Calculated properties

| Crystal | Space group | Case | Method | Cell volume per atom [Å³/atom] | lab value |
|---|---|---|---|---|---|
| geikielite (MgTiO3) | R-3 | -3.6% uniaxial strain along [1-100] | rigid-ion Morse (force field) | 10.4 | unstrained MgTiO3 (R-3): volume = 10.25 Å³/atom (diffraction) |